First-principles data

Within r²SCAN, SbSn2 (P2) (remark: doubtful: it includes the strain energy of another functional's geometry) is found to have a formation energy per atom of 0.13 eV/atom. SnSi3 (Fmm2) was studied in HSE06 (remark: doubtful: it includes the strain energy of another functional's geometry), where its ΔE_mix vs. I4/mmm Si and I4/mmm Sn equals 99.79 meV per atom. TiTa2C3 (P-3m1) was studied in PBE, where its DOS within ~0.2 eV of EF equals 0.316 states/eV per atom. MoW4(0001) surface (R-3m) (4.5 Å thick) was studied in AM05, where its WF equals 3.50 eV. W2NbCN2(100) surface (C2) (12.1 Å thick) was studied in r²SCAN, where its WF equals 3.57 eV. A neutral V_Te center in rocksalt lead telluride (Fm-3m) (Te-rich case, periodic cell with 32 atoms) was studied in r²SCAN, where its E_form equals 2.27 eV. Within LDA, hexagonal tungsten mononitride(11-20) surface (P-6m2) (5.7 Å thick) is found to have a DOS within ~0.2 eV of EF of 0.336 states/eV per atom. When undoped LiNbO3 (R3c) is measured, the optical gap is 3.81 eV (optical absorption). Within HSE06, a neutral V_Li center in ferroelectric lithium niobate (R3c) (40 atoms per supercell) is found to have a calculated widest band gap in the vicinity of the Fermi level of 4.131 eV, a calculated highest occupied to lowest unoccupied eigenvalue gap of 0.254 eV, a cell spin magnetic moment of 1 μ_B and a highest spin moment of any atom of 0.203 μ_B. A 2D sheet of Ga2Al4Te3Se3 was studied in PBE, where its unit cell dimension a equals 6.865 angstrom and its z_max − z_min of the atomic positions equals 4.967 angstrom. HfZrGe2O8 (I-4m2) was studied in PBEsol, where its ρ_calc equals 6.467 g cm⁻³, its mean NN distance equals 1.811 angstrom, its unit cell dimension a equals 6.678 angstrom, its c equals 6.253 angstrom and its average bond length from Ge to its 4 closest atoms equals 1.750 angstrom. Within PBE+D3(BJ), a 2D sheet of niobium disulfide (P63/mmc) (5-layer-thick film) is found to have a WF of 6.13 eV. Within LDA, AlGaIn2Sb2As2 (Pmm2) is found to have a B0 of 57 GPa.